According to rVV10, C2H6Cl5TaTe [Cmc21] has a V/N of 17 A^3/atom. Experiment gives it a volume of 17.25 Å³/atom (100 K, diffraction).
According to LAK, Hf3PdCoPtAl3 [No. 174] has a computed E_gap of 0.0 eV.